{"compound": "AlCl3", "space_group": "C2/m", "system": "sheet, 1 layer", "method": "r²SCAN+D3(BJ)", "conduction band minimum below the vacuum level [eV]": 1.97}
{"compound": "Cd3TeSSe", "space_group": "Cm", "method": "SevenNet-l3i5 (machine-learned potential)", "formation enthalpy [eV per atom]": -0.56}
{"compound": "(010)-oriented ordered In0.4Ga0.4Al0.2P surface", "space_group": "Cm", "system": "7.9 Å thick film", "method": "B3LYP", "calculated bandgap energy [eV]": 2.53}
{"compound": "(001)-oriented B1 PbSe surface", "system": "18.3 Å thick film", "measured": "PbSe (Fm-3m): electron affinity = 4.2 eV", "method": "RPBE", "conduction band minimum below the vacuum level [eV]": 3.45}
{"compound": "ZrSnS4", "space_group": "P3m1", "system": "Ga substituting for Sn (GaSn), 1/4 substitution", "method": "LDA", "remark": "doubtful", "net spin magnetic moment per cell [Bohr magnetons]": 0.348, "maximum spin magnetic moment on a single atom [Bohr magnetons]": 0.032}
{"compound": "VN", "space_group": "P6_3/mmc", "measured": "VN (Fm-3m): volume = 8.79 Å³/atom (diffraction)", "method": "PBE", "volume per atom [Å³/atom]": 8.7}
{"compound": "Cr3Ga", "space_group": "Pm-3n", "measured": "formation enthalpy = -47.1 kJ/mol (give or take 0.019, by high-temperature direct synthesis calorimetry)", "method": "PBEsol", "formation enthalpy [eV per atom]": -0.08}
{"compound": "(001)-oriented IrPt4 surface", "space_group": "I4/m", "system": "3.9 Å thick film", "method": "PBE", "mean nearest-neighbour distance [angstrom]": 2.654, "extent of the slab's atomic coordinates along the surface normal [angstrom]": 1.949, "closest atom–atom distance [angstrom]": 2.654}
{"compound": "(010)-oriented ferroelectric NaNO2 surface", "system": "10.8 Å thick film", "method": "r²SCAN", "mean nearest-neighbour distance [angstrom]": 1.535, "extent of the slab's atomic coordinates along the surface normal [angstrom]": 10.19, "closest atom–atom distance [angstrom]": 1.242}
{"compound": "(11-20)-oriented AgAl surface", "space_group": "P-6m2", "system": "8.8 Å thick film", "method": "PBEsol", "work function φ [eV]": 4.16}
{"compound": "GaAlNAs", "space_group": "R3m", "system": "neutral As vacancy (VAs), supercell size: 28 atoms", "method": "PBE", "electronic DOS in a window of about ±0.4 eV centered on the Fermi energy [states/eV per atom]": 0.127}
{"compound": "AlInO3", "space_group": "R32", "method": "PBEsol", "CBM effective mass [m₀]": 0.26}
{"compound": "MoSe2", "system": "P substituting for Se (PSe) in a sheet, 7.14% P substitution", "method": "PBE", "net spin magnetic moment per cell [Bohr magnetons]": 1, "maximum spin magnetic moment on a single atom [Bohr magnetons]": 0.439}
{"compound": "InAlAsSb", "space_group": "P3m1", "system": "(11-20) surface, 4.3 Å film", "method": "PBEsol", "mean nearest-neighbour distance [angstrom]": 2.511, "extent of the slab's atomic coordinates along the surface normal [angstrom]": 2.811, "closest atom–atom distance [angstrom]": 2.421}
{"compound": "HfSSe", "space_group": "P-3m1", "system": "ultrathin sheet, 2 ML", "method": "HSE03", "conduction band minimum below the vacuum level [eV]": 4.96}
{"compound": "LiIn", "space_group": "Pm-3m", "system": "neutral antisite Li on the In sublattice (LiIn), supercell size: 32 atoms", "method": "r²SCAN", "electronic DOS in a window of about ±0.4 eV centered on the Fermi energy [states/eV per atom]": 0.294}